TlSn2Br5 [I4/mcm] | HSE06 | calculated smallest valence-to-conduction band separation at the same k-point 3.19 eV
BaAg2TiSe4 [P2/c] | r2SCAN | average volume per atom 30 A^3/atom
PtGa2Br8 [C2/m] | HSE06 | calculated band gap 3.3 eV
zinc-blende CdS [F-43m] | r2SCAN | ρ 4.72 g cm⁻³ | ΔE vs. competing phases -414 meV/atom | cohesive energy 2.82 eV/atom [observed: density 4.82 g/cm³ (cubic); CdS (phase not stated): cohesive energy 132 kcal/mol (four-coordinate structure)]
PbBe(OH)4 [C2] | r2SCAN+rVV10 | average volume per atom 9 A^3/atom
NbI2Br2 [Immm] | r2SCAN+D4 | ρ 5.02 g cm⁻³ | ΔE vs. competing phases -18 meV/atom
Co2SbAs5 [C2/m] | PBE | enthalpy of formation -0.2 eV/atom
YCuSi [P63/mmc] | PBEsol | mean linear thermal expansion coefficient at 300 K (full QHA, PBEsol) 9.2 ×10⁻⁶ K⁻¹ | PBEsol thermal expansion mode cancellation ratio −α_neg/α_pos at 300 K 11 %
NiIr2 [P4/mmm] | r2SCAN | average volume per atom 13 A^3/atom
ordered MnAs0.5P0.5 [P-6m2] | r2SCAN | calculated band gap 0.0 eV
double perovskite Ca2CoReO6 | r2SCAN+U | average volume per atom 12 A^3/atom
Li2MnAlH6 [P-3m1] | r2SCAN | ρ 1.89 g cm⁻³ | cohesive energy 2.65 eV/atom
Ag3Sb [I4/mmm] | r2SCAN | average volume per atom 19 A^3/atom [observed: Ag3Sb (Pmm2): volume 18.93 Å³/atom (diffraction)]
KAu2Al2 [I4/mmm], nonmagnetic calculation | r2SCAN | calculated band gap 0.0 eV
RbCu3S2 [P-3m1] | PBE | average volume per atom 26 A^3/atom
gamma-InSe [R3m] | r2SCAN | enthalpy of formation -0.7 eV/atom [observed: formation enthalpy -118 kJ/mol (rhombohedral, 298 K)]